Computed values

Sr4SiGeO8 (Pc) by r2SCAN => V/N 14.5 Å^3/atom
PtPdSi2 (P21/m) by PET-MAD-S 1.6 (machine-learned potential) => V/N 15.0 Å^3/atom
Mg₄Pt₂PdIn (No. 12) by r2SCAN => V/N 16.7 Å^3/atom
L12 USn₃ by MACE-MPA-0 (machine-learned potential) (remark: not the ground state) => V/N 25.2 Å^3/atom [experiment: volume = 24.49 Å³/atom (diffraction)]
PtAgBi2 (P-3m1) by PBEsol => V/N 23.8 Å^3/atom
Ca₃Cu₂Al₇ (No. 12) by PBEsol (remark: doubtful: it relaxed to a cell whose proportions differ from the given one's by over 8%) => V/N 18.8 Å^3/atom
Tl₂Cu₂SnSe₄ (No. 42) by SevenNet-0 (machine-learned potential) => V/N 25.7 Å^3/atom
IrPdCuGa (F-43m) by PBEsol => V/N 13.3 Å^3/atom
Ta₃NbO₆ (No. 2) by PBEsol => V/N 13.5 Å^3/atom
Rh₃NiAl₂ (No. 123) by PBEsol => V/N 12.8 Å^3/atom
CsCuCoS₂ (No. 119) by MACE-MPA-0 (machine-learned potential) => V/N 21.6 Å^3/atom
Hg3Zn2Te5 (Imm2) by PBEsol => V/N 31.7 Å^3/atom